| compound | symmetry | system | theory | result | experiment |
|---|---|---|---|---|---|
| GaAlNP | Cm, no. 8 | (010) slab, slab thickness = 5.2 Å | HSE06@PBE | calculated smallest direct gap 2.026 eV | - |
| CoPd | - | (001) film, about 9 Å thick ({311} on the underlying cubic axes), with Pt for the outermost Pd | LDA | total magnetic moment per atom 1.13 μ_B/atom | - |
| alpha-quartz SiO2 | P3221 | - | HSE06 | calculated band gap Eg 7.59 eV | band gap = 8.6 eV (XPS valence edge plus core-level electron energy loss onset) |
| Y2ScInN4 | I4/mmm | (100) surface, 7.2 Å film | PBE0 | calculated smallest direct gap 1.780 eV | - |